Calculated properties

PBEsol predicts that elemental cerium (space group #225) (started as fcc) has a V/N of 24.1 Å^3/atom. In experiments on Ce (P63/mmc), the volume is 34.38 Å³/atom (diffraction).